DFT results

Ge1 N4 Sn1 Zn2 (#7), Sb on the Ge site, 1 in 4 | PBE | a 5.453 Å | b-axis lattice constant 5.772 Å | unit-cell edge length c 8.627 Å | average distance from the dopant site to its 4 nearest neighbors 2.037 Å | per-atom volume change ΔV/V_0 2.925 %
wurtzite zinc selenide (#186), Sb on the Se site, under +2% of biaxial strain in the (0001) plane, 1 in 18 | LDA | theoretical largest gap near E_F 0.715 eV | theoretical HOMO-LUMO energy gap ΔE_HL 0.000 eV [measured: undoped ZnSe (wurtzite, P63mc): band gap 2.8 eV (300 K, direct)]
Ga1 In3 Se3 Te1 (#156), neutral Se vacancy defect (site 1 of 3), 32-atom cell | PBE+D3(BJ) | theoretical largest gap near E_F 0.268 eV | theoretical HOMO-LUMO energy gap ΔE_HL 0.268 eV
CuAl2-type CrSb2 (I4/mcm), neutral Sb-on-Cr antisite, 24-atom cell, Cr-rich | PET-OMat-S (machine-learned potential) | formation energy 1.91 eV
Mo1 S2 Te2 W1 (#8) | LDA | theoretical direct band gap 1.278 eV
SiGe (R-3m) | PBEsol | formation energy 0.02 eV/atom
(010)-oriented As2 Cd1 Rb1 Y1 surface (#36), 7.5 Å film | PBE (remark: doubtful: it includes the strain energy of another functional's geometry) | surface energy γ 0.84 J/m²
CsK2Na (P4/mmm) | SCAN | theoretical bandgap energy 0.00 eV
(11-20)-oriented Co2 Rh1 Ru2 surface (#160), 5.2 Å film | PBEsol | DOS near E_F (about ±0.2 eV) 1.548 states/eV per atom | spin polarization ratio near the Fermi energy -8.85 % | largest local spin magnetic moment μ_spin 1.708 μB
Ir1 Si4 Ti3 (#6) | PBEsol | a 4.899 Å | b-axis lattice constant 3.766 Å | unit-cell edge length c 6.138 Å | lattice parameter β (conventional cell) 91.59 degrees
Fe2CoNi (I-4m2) | PET-OMat-S (machine-learned potential) | elastic constant C44 88.13 GPa | VRH Poisson's ratio 0.381
Cu2O (Pn-3m), (111) surface, 7.3 Å film | r2SCAN | ionization potential 4.87 eV [measured: ionisation energy 5.54 eV (cuprite, simple cubic, (111) face, 300 K, photoemission with 6 eV laser light)]
(11-20)-oriented alpha-germanium telluride surface (#160), 8.5 Å film | PBE | CBM depth below vacuum 4.06 eV [measured: GeTe (R3m): electron affinity 4.2 eV (2e+20 carriers per cm³, from Al-Al2O3-GeTe junction, tunnelling)]
Ba3SrH6N2Se12 (P-6), S substituting for Se (2-fold site), 1 in 12 | PW91 | theoretical largest gap near E_F 0.695 eV | theoretical HOMO-LUMO energy gap ΔE_HL 0.198 eV
(11-20)-oriented Cd2 Hg1 S2 Se1 surface (#156), 6.4 Å film | HSE06@PBE | CBM depth below vacuum 4.23 eV
Fe1 Mn2 Ni1 (#123) | PBEsol (remark: without LO-TO splitting) | highest phonon wavenumber at q = 0 (without LO–TO splitting) 299 cm⁻¹
C15 HfZn2 (Fd-3m), Nb substituting for Hf, 1 in 8 | MACE-MPA-0 (machine-learned potential) | ΔE_sub 0.22 eV
Br3 Cs2 I3 Sn1 (#42), S on the I site (site 2 of 2), 16.7% S | PBE+D3(BJ) | M_tot per cell 1 μB | largest local spin magnetic moment μ_spin 0.590 μB
rutile vanadium dioxide | CHGNet 0.3.0 (machine-learned potential) (remark: doubtful: it relaxed to a cell whose proportions differ from the given one's by over 8%) | volume 10.3 Å^3/atom [measured: volume 9.77 Å³/atom (diffraction)]
Al2 Nb1 Ru4 Ti1 (#166) | PBEsol | bulk modulus B_0 238 GPa
Al3 O6 Sc1 (#146), N on the O site (site 1 of 2), 1 in 24 | r2SCAN+rVV10 (remark: doubtful: it includes the strain energy of another functional's geometry) | ΔE_sub 5.40 eV
Cd2 Ga1 P4 Ta1 (#25), neutral Ga-on-Ta antisite, 32-atom cell | PBEsol | mean outward displacement of first-shell atoms from the defect site -0.002 Å | maximum atomic displacement in the host lattice 0.123 Å
C1 Si1 Zr2 (#26) | r2SCAN | formation energy -0.52 eV/atom
(100)-oriented N2 Nb1 Ta1 surface (#44), 8.8 Å film | PBE | DOS near E_F (about ±0.2 eV) 0.478 states/eV per atom
(0001)-oriented 4H-germanium surface (#194), 6.6 Å film, hydrogen-capped | r2SCAN (remark: doubtful: it includes the strain energy of another functional's geometry) | surface formation energy with respect to the bulk and H2 molecules 0.275 J/m²
Cs1 La1 S2 (#166), neutral Cs vacancy defect, under +2% of biaxial strain in the (0001) plane (on the ordered crystal's own axes), 28-atom cell | PBE+D3(BJ) | theoretical largest gap near E_F 2.620 eV | theoretical HOMO-LUMO energy gap ΔE_HL 0.000 eV
Pd1 Pt1 S4, two-dimensional crystal | PBEsol | CBM depth below vacuum 5.14 eV
SnO, sheet | r2SCAN | CBM depth below vacuum 2.36 eV
AlAs, (001) film, about 8 Å thick, with Ga for the outermost Al | PBE | DOS near E_F (about ±0.2 eV) 0.443 states/eV per atom
Mg1 Pb1 Se1 Te1 (#160) | PET-MAD-S 1.6 (machine-learned potential) | formation energy -0.87 eV/atom
Ga2 In1 N5 Sc2 (#8) | PET-OMAD-S+D3(BJ) (machine-learned potential) | volume 10.6 Å^3/atom
(100)-oriented C1 Ge2 Si3 surface (#119), 5.4 Å film | PBEsol | DOS near E_F (about ±0.2 eV) 0.426 states/eV per atom